Crystal, Space group, Theory, Result, experiment
ordered Al0.5In0.5GaO3, R3, r2SCAN, electron effective mass 0.26 m_e, -
Bi2O2Se, I4/mmm, PBEsol, V/N 18.2 Å³ per atom, volume 18.49 Å³/atom (diffraction)
Pd3Al, Pm-3m, SevenNet-l3i5 (machine-learned potential), V/N 15.0 Å³ per atom, -
In10GaPb, C2, PBE, theoretical density 7.198 g/cm^3; average distance from each atom to its closest neighbor 3.293 angstrom; unit cell dimension a 11.60 angstrom; unit-cell edge length b 5.768 angstrom; lattice constant c 10.34 angstrom; conventional unit-cell parameter β 108.1 deg, -